First-principles data

| Compound | Space group | System | Functional | Result | lab value |
|---|---|---|---|---|---|
| Ge1 I2 Y2 | R-3m | (0001) slab | optB86b-vdW | surface energy per unit area 0.1 J/m^2 | - |
| Bi3 F11 K2 | Cm | - | a learned potential, on a structure that the potential relaxed and DFT didn't | MLIP-relaxed volume (no DFT relaxation) 15.96 Å³/atom; formation energy from a machine-learning potential on its own relaxed structure without DFT relaxation -2.534 eV per atom; MLIP energy above competing phases (MLIP-relaxed structure, no DFT relaxation) 42 meV per atom | - |
| Ge3 Ir1 Th1 | Cmmm | (001) slab | r²SCAN+rVV10 | surface energy per unit area 1.8 J/m^2 | - |
| ZnRhTe2 | P3m1 | - | a learned potential, on a structure that the potential relaxed and DFT didn't | MLIP-relaxed volume (no DFT relaxation) 23.81 Å³/atom; formation energy from a machine-learning potential on its own relaxed structure without DFT relaxation -0.247 eV per atom; MLIP energy above competing phases (MLIP-relaxed structure, no DFT relaxation) 264 meV per atom | - |
| AlB2-type vanadium diboride | - | - | r²SCAN | formation energy from the elements -0.8 eV per atom | formation enthalpy = -212.1 kJ/mol (298 K, solute-solvent drop calorimetry) |
| Ba1 Ir7 Th1 | R-3m | - | GGA-PBE | net magnetic moment μ 0.0 μB per atom | - |
| In1 La4 | I4/m | (310) slab | r²SCAN+rVV10 | electron work function 3.0 eV | - |
| Al2 Ba1 | P4/nmm | (001) slab | GGA-PBE | surface energy per unit area 0.2 J/m^2 | - |
| I1 La2 Ni2 | P-6m2 | face: (0 0 1) | a learned potential, on slabs that it relaxed and DFT didn't | ⟨γ⟩_Wulff (MLIP-relaxed slabs, not DFT-relaxed) 0.83 J/m^2; surface area share of the dominant form in the equilibrium morphology (slabs relaxed by ML potential, not DFT) 36 %; Wulff shape flatness (MLIP-relaxed slabs, no DFT relaxation) 1.81; elongation of the Wulff construction from slabs optimized with a machine learning interatomic potential but not with DFT 1; ECS sphericity from MLFF-relaxed slabs without DFT relaxation 0.90; {001} contribution to the surface area of the equilibrium crystal shape (ECS), from slabs optimized with an ML potential rather than DFT 36 % | - |
| Ba2Rh5B4 | C2/m | - | r²SCAN | formation energy from the elements -0.5 eV per atom | - |
| LiAgO2 | C2/m | - | DD-r²SCANH with spin-orbit coupling | computed bandgap 1.9 eV | - |
| Pd3Au/Pt/Ru(0001) surface | - | - | RPBE | ε_d -1.99 eV; lowest second-layer exchange energy 0.11 eV | - |